Computed values

Crystal & Symmetry & experiment & Functional & Remark & Formation energy [eV/atom] \\
\hline
HfW$_{2}$MoO$_{8}$ & P2/m, no. 10 & - & DFT (r2SCAN) & - & -2.35 \\
wurtzite beryllium monosulfide & - & BeS (F-43m): formation enthalpy -233 kJ/mol, or -1.21 eV/atom (298 K, thermochemical tables) & MACE-MPA-0 (machine-learned potential) & - & -1.06 \\
TaW2Co8Ni & Pmm2 & - & DFT (r2SCAN) & doubtful: it includes the strain energy of another functional's geometry & 0.03 \\
SrPb$_{3}$ & Pm$\bar{3}$m, no. 221 & - & PBE+D3(BJ) & - & -0.39 \\
CsRbAgInBr$_{6}$ & F$\bar{4}$3m, no. 216 & - & DFT (PBEsol) & - & -1.27 \\
Sr$_{2}$TiSnO$_{6}$ & P4/mmm, no. 123 & - & rVV10 & - & -2.86 \\
Li3SbNi2O6 & C2/c & - & SCAN & doubtful: it includes the strain energy of another functional's geometry & -1.76 \\
CaMg14Ta & P-6m2 & - & PET-OMAD-S (machine-learned potential) & - & 0.12 \\
Cd$_{4}$Hg$_{2}$S$_{3}$Se$_{3}$ & P$\bar{3}$m1, no. 164 & - & DFT (PBE) & - & -0.29 \\
InGa$_{2}$As$_{3}$ & P6$_{3}$mc, no. 186 & - & revPBE & doubtful: it includes the strain energy of another functional's geometry & -0.27 \\
NaTa3O8 & Pmmn & - & DFT (PBE) & doubtful: it includes the strain energy of another functional's geometry & -2.71 \\
H$_{4}$MgCdO$_{4}$ & C2/m, no. 12 & - & SevenNet-l3i5+D3(BJ) (machine-learned potential) & - & -1.41 \\